PdPt$_2$NiGe$_2$ (P3m1), at 4.5 GPa by N12 -> atomic volume 14.2 Å³/atom
GeSn2S4Se2 (C2/m), on the lattice of HfSn2S4Se2 by MS0 -> theoretical smallest valence-to-conduction band gap at the same k-point 1.207 eV
Ti2SiGe (Pmc21) by DFT (r2SCAN) -> N(E) within ~0.2 eV of E$_F$ 0.275 states/eV per atom
ordered W$_{0.75}$Mo$_{0.25}$O$_3$ (Pmmm), -0.8% biaxial strain in the (010) plane by vdW-DF -> strain energy 2.324 meV atom⁻¹, average in-plane stress (tensile positive) -3.324 GPa
Al$_9$Y$_3$N$_2$ (P-3m1) by SevenNet-l3i5 (machine-learned potential) -> E$_{form}$ -0.43 eV/atom
Ca3Cu2Zn2P4 (P-3m1) by DFT (r2SCAN) -> theoretical band gap E$_g$ 0.20 eV
ordered Li$_3$As$_{0.5}$Sb$_{0.5}$ (P-6m2) by hybrid DFT (HSE06) -> E$_{form}$ -0.76 eV/atom
In$_2$PbMgCl$_6$ (R-3) by DFT-PBEsol -> hole effective mass m$_h$* harmonically averaged over directions 1.306 m0
NiCo$_2$Pd (P3m1) by PBEsol+DMFT -> largest lasting magnetic moment of any d shell in the paramagnetic regime 1.092 μ_B, largest equal-time local magnetic moment of any d shell 1.726 μ_B, mass enhancement m*/m 2.458
ScRh$_2$PtB (P4/mmm) by PET-OMat-S (machine-learned potential) -> Hill shear modulus 77.55 GPa, aggregate Young's modulus Y (VRH) 205.4 GPa, elastic stiffness c11 332.9 GPa, elastic stiffness c12 127.7 GPa, elastic stiffness c13 114.4 GPa, elastic stiffness c33 377.4 GPa
Ta$_4$V$_6$GeSi (P-3m1), +1% biaxial strain in the (0001) plane by DFT-PBEsol -> atomic volume 14.6 Å³/atom
C$_7$H$_{10}$O$_5$ (P1), at 3 GPa by r²SCAN+D3(BJ) (remark: without LO-TO splitting) -> highest optical phonon frequency at Γ 3213 1/cm
NaCu3ZrSe2S2 (Cmm2) by hybrid DFT (HSE06) -> onset of the high-absorption region (α ≥ 10/μm) 3.675 eV, optical reflectance for 589 nm light 19.08 %, n at 589 nm 2.551, optical extinction coefficient at a wavelength of 589 nm 0.000, n at 193 nm 2.674, optical extinction coefficient at a wavelength of 193 nm 0.801
Ti6RuTeSe (P-62m) by DFT (r2SCAN) -> atomic volume 16.9 Å³/atom
Fe$_2$Co (P-3m1), +1.2% biaxial strain in the (0001) plane by DFT (r2SCAN) -> N(E) within ~0.2 eV of E$_F$ 0.373 states/eV per atom, avg. Fermi velocity v$_F$ 6.309 10⁵ m/s, spin polarization near the Fermi level -31.75 %, largest local spin magnetic moment μ$_{spin}$ 2.866 μ_B, orbital magnetic moment of the most magnetic element 0.056 μ_B, strain energy 4.341 meV atom⁻¹
CsRbNa$_2$Cd$_2$O$_4$ (C2), +1.2% biaxial strain in the (001) plane by DFT (r2SCAN) -> length of lattice vector a 7.353 angstrom, b-axis lattice constant 10.41 angstrom, unit cell dimension c 6.118 angstrom, mass per unit volume 4.884 g cm⁻³, avg. NN distance r$_{NN}$ 2.416 angstrom, minimum first-shell coordination distance d$_{min}$ of Cd 2.223 angstrom
Ge$_2$H$_6$O$_2$S (Cmcm), -2.25% uniaxial strain along [010], other dimensions held by HSE06+D3 -> theoretical band gap E$_g$ 4.21 eV
EuCo$_2$Sb$_2$ (I4/mmm) by SevenNet-l3i5 (machine-learned potential) (remark: without LO-TO splitting) -> highest optical phonon frequency at Γ 191 1/cm
In2GaAlP4 (R3m), -0.8% biaxial strain in the (0001) plane by DFT (r2SCAN) -> theoretical band gap E$_g$ 1.31 eV; vs expt.: unstrained Al0.25Ga0.25In0.5P (alloy, F-43m): band gap = 2.25 eV (disordered alloy, at direct-indirect crossover composition)
BaGe3O4 (P-62c), +2.4% biaxial strain in the (10-10) plane, other dimensions held by B3LYP -> theoretical smallest valence-to-conduction band gap at the same k-point 3.749 eV
LaCoSi (P4/nmm) by WC -> net magnetic moment μ 0.10 Bohr magnetons per atom
ZrCuSi (P6$_3$/mmc) by HSE12s -> atomic volume 15.7 Å³/atom
chalcopyrite CuGaS$_2$ by DFT (r2SCAN) -> theoretical band gap E$_g$ 1.26 eV; vs expt.: band gap = 2.38 eV (chalcopyrite, 298 K)
ScSn2TaO6 (Fm-3m) by DFT (r2SCAN) -> optical reflectance for 589 nm light 24.15 %, n at 589 nm 2.933, optical extinction coefficient at a wavelength of 589 nm 0.008, n at 193 nm 2.001, optical extinction coefficient at a wavelength of 193 nm 2.311, onset of the high-absorption region (α ≥ 10/μm) 3.383 eV
SrSbO$_3$ (C2/m) by rSCAN (remark: doubtful) -> hole effective mass m$_h$* harmonically averaged over directions 0.833 m0
Ga2S3 (Cm), -0.8% uniaxial strain along [001] by GLLB-SC (remark: doubtful) -> hole effective mass m$_h$* harmonically averaged over directions 1.192 m0
Mg3CdZn3O7 (R3m), +1.2% biaxial strain in the (0001) plane by DFT-PBEsol -> hole effective mass m$_h$* harmonically averaged over directions 0.600 m0, strain energy 2.301 meV atom⁻¹, average in-plane stress (tensile positive) 2.622 GPa
Ti2VReS8 (Imm2) by rVV10 -> bulk modulus 52 GPa
ZnIn$_2$GeO$_6$ (R3), -2.4% uniaxial strain along [0001], other dimensions held by evGW0@r²SCAN -> theoretical smallest valence-to-conduction band gap at the same k-point 3.823 eV
PbNbS$_3$ (Pm-3m) by LDA (VWN) -> N(E) within ~0.2 eV of E$_F$ 0.395 states/eV per atom
CaPS$_3$ (R-3), +3% uniaxial strain along [1-100] by rev-vdW-DF2 -> strain energy 3.740 meV atom⁻¹, axial stress under uniaxial loading (tensile positive) 1.700 GPa
Mn$_2$CoAl (F-43m) by N12 (remark: doubtful) -> net magnetic moment μ 0.50 Bohr magnetons per atom; vs expt.: net moment = 0.482 μB/atom (on a polycrystal)